{"formula": "Mo", "sg": "Im-3m", "case": "(110) surface, 6.7 Å film", "xc": "DFT-PBE", "computed band gap Eg [eV]": 0.00, "measured": "bulk Mo (Im-3m): band gap = 0 eV (a metal, no gap)"}
{"formula": "GaLiC", "sg": "F-43m", "xc": "GW (G0W0@PBE)", "computed band gap Eg [eV]": 1.37}
{"formula": "W2Se3Te", "sg": "P2_1/m", "case": "sheet, 2-layer-thick film", "xc": "r2SCAN+rVV10", "computed band gap Eg [eV]": 1.13}
{"formula": "Ga2InSbAs2", "sg": "P3m1", "xc": "hybrid DFT (HSE06)", "computed band gap Eg [eV]": 0.00}
{"formula": "(010) AlIn2PAs2 surface", "sg": "Imm2", "case": "film thickness 12.5 Å", "xc": "HSE06@PBE", "computed band gap Eg [eV]": 1.67}
{"formula": "SnSSe", "sg": "P3m1", "xc": "PBE0@PBE", "computed band gap Eg [eV]": 1.90, "measured": "SnSSe (alloy, P-3m1): band gap = 1.59 eV (nanostructure, diffuse reflectance)"}
{"formula": "HgCdBr4", "sg": "C2/m", "case": "sheet, layer count 1", "xc": "PBEsol+D3(BJ)", "computed band gap Eg [eV]": 2.19}
{"formula": "(110) Cu4OS surface", "sg": "P-43m", "case": "film thickness 6.4 Å", "xc": "PBE+U", "computed band gap Eg [eV]": 0.91}